{"compound": "L12 LuPt₃", "experiment": "a = 4.027 Å (diffraction)", "method": "rVV10", "lattice parameter along the a axis [Å]": 4.127}
{"compound": "sillenite Bi₁₂GeO₂₀", "experiment": "volume 15.82 Å³/atom (diffraction)", "method": "r²SCANh", "volume [A^3/atom]": 16}
{"compound": "rock-salt BaO", "space_group": "Fm-3m", "method": "r²SCAN+D4", "volume [A^3/atom]": 21}
{"compound": "alpha-GeS", "experiment": "a = 10.494, b = 3.642, c = 4.305 Å (orthorhombic layered, single crystal, 300 K, single-crystal XRD, on the paper's own axes)", "method": "HSEsol", "lattice parameter along the a axis [Å]": 10.367, "b [Å]": 3.607, "lattice constant c [Å]": 4.290}
{"compound": "cubic Tl₂O₃", "experiment": "band gap 1.4 eV (degenerate n-type)", "method": "HSE06 hybrid DFT", "calculated bandgap [eV]": 0.3}
{"compound": "rock salt RbF", "space_group": "Fm-3m, no. 225", "experiment": "zone-centre TO phonon 156 cm⁻¹ (infrared reflectivity oscillator fit)", "method": "B3LYP", "transverse optical phonon frequency at the Γ point [cm-1]": 138}
{"compound": "rock-salt RbI", "space_group": "Fm-3m", "experiment": "RbI (Fm-3m): highest zone-centre phonon 76 cm⁻¹ (film, far-infrared transmission)", "method": "GGA-PBE", "remark": "without LO-TO splitting", "top zone-centre optical mode [cm-1]": 65}
{"compound": "BaCrO₄", "space_group": "Pnma, no. 62", "experiment": "formation enthalpy -1446 kJ/mol (298 K)", "method": "rVV10", "ΔHf [eV/atom]": -2.6}
{"compound": "K₂AgVS₄", "space_group": "Fddd, no. 70", "method": "BEEF-vdW", "ΔHf [eV/atom]": -1.0}
{"compound": "PbFeO(BO₃)", "space_group": "Pnma, no. 62", "experiment": "volume 12.39 Å³/atom (293 K, diffraction)", "method": "B3LYP", "volume [A^3/atom]": 13}
{"compound": "KOH", "space_group": "P2₁/c, no. 14", "experiment": "a = 5.947 Å (77 K, neutron powder diffraction, on the paper's own axes)", "method": "SCAN", "lattice parameter along the a axis [Å]": 5.552, "b [Å]": 3.943, "lattice constant c [Å]": 7.808, "beta [deg]": 110.95}
{"compound": "Cs₂PdSe₈", "space_group": "I4₁/acd, no. 142", "method": "vdW-DF3-opt2", "lattice parameter along the a axis [Å]": 14.932, "lattice constant c [Å]": 12.775}
{"compound": "CoPS₃", "space_group": "C2/m, no. 12", "method": "r²SCAN+D4", "ΔHf [eV/atom]": -0.4}
{"compound": "B1 CdO", "experiment": "highest zone-centre phonon 262 cm⁻¹ (rocksalt, infrared measurements)", "method": "optB88-vdW", "remark": "without LO-TO splitting", "top zone-centre optical mode [cm-1]": 247}
{"compound": "Ba₂BiInSe₅", "space_group": "Cmc2₁, no. 36", "method": "r²SCAN+D4", "ΔHf [eV/atom]": -1.4}
{"compound": "PbVO₃Cl", "space_group": "Pnma, no. 62", "method": "DFT-LDA", "volume [A^3/atom]": 15}
{"compound": "AlI3", "space_group": "P21/c", "experiment": "formation enthalpy -0.8131 eV/atom (298.15 K, evaluated thermochemical table)", "method": "RPBE", "remark": "it relaxed far from the starting structure", "ΔHf [eV/atom]": -0.7}
{"compound": "K₂SO₄", "space_group": "Pnma, no. 62", "method": "DFT-LDA", "remark": "the highest polar mode's", "transverse optical phonon frequency at the Γ point [cm-1]": 1169}
{"compound": "Heusler Rh₂MnSn", "space_group": "Fm-3m, no. 225", "method": "vdW-DF3-opt2", "ΔHf [eV/atom]": -0.4}
{"compound": "B1 CaS", "experiment": "smallest direct gap 5.3 eV", "method": "PBE+D3", "calculated lowest direct bandgap [eV]": 3.11}
{"compound": "γ-CuI", "space_group": "F-43m", "experiment": "formation enthalpy -67.8 kJ/mol, or -0.351 eV/atom (298.15 K)", "method": "GGA-PBE", "ΔHf [eV/atom]": -0.1}
{"compound": "BaFeSi4O10", "space_group": "P4/ncc", "method": "HSEsol", "calculated lowest direct bandgap [eV]": 4.21}
{"compound": "ThOSe", "space_group": "P4/nmm, no. 129", "system": "r²SCAN-relaxed geometry", "experiment": "band gap 1.65 eV (single crystal, single-crystal optical absorption)", "method": "DD-RSH-CAM with spin-orbit coupling", "calculated bandgap [eV]": 1.5}
{"compound": "witherite (BaCO₃)", "space_group": "Pnma, no. 62", "method": "SCAN", "calculated bandgap [eV]": 5.0}
{"compound": "ZrSnS3", "space_group": "Pnma", "method": "r2SCAN meta-GGA", "remark": "the highest of several in any direction", "zone-centre longitudinal optic mode frequency [cm-1]": 334}
{"compound": "fergusonite LaNbO4", "space_group": "C2/c", "experiment": "refractive index 2.187 (fergusonite, single crystal, greatest principal value)", "method": "DFT-LDA", "remark": "of the electrons alone, at long wavelengths", "refraction index": 2.24, "birefringence": 0.126}
{"compound": "Pb₂MnO₄", "space_group": "P-42₁c, no. 114", "experiment": "a = 12.773, c = 5.142 Å (diffraction)", "method": "revTPSS", "lattice parameter along the a axis [Å]": 12.816, "lattice constant c [Å]": 5.140}
{"compound": "marcasite-type CrSb₂", "system": "r²SCAN-relaxed geometry", "experiment": "band gap 0.14 eV (orthorhombic marcasite, electrical resistivity)", "method": "HISS", "calculated bandgap [eV]": 0.0}
{"compound": "FeSi-type PdGa", "experiment": "volume 14.68 Å³/atom (295 K, diffraction)", "method": "GGA-PBE", "volume [A^3/atom]": 15}
{"compound": "1T-PtS₂", "experiment": "volume 18.26 Å³/atom (diffraction)", "method": "GGA-PBEsol", "volume [A^3/atom]": 18}
{"compound": "åkermanite (Ca₂MgSi₂O₇)", "experiment": "optical gap 7.0 eV (roughly, between 10 K and room temperature, from the excitation spectra of Eu²⁺)", "method": "HSE06+D3", "calculated bandgap [eV]": 6.4}
{"compound": "A15 Nb3Al", "space_group": "Pm-3n", "experiment": "a = 5.184 Å (Cr3Si type)", "method": "RPBE", "lattice parameter along the a axis [Å]": 5.227}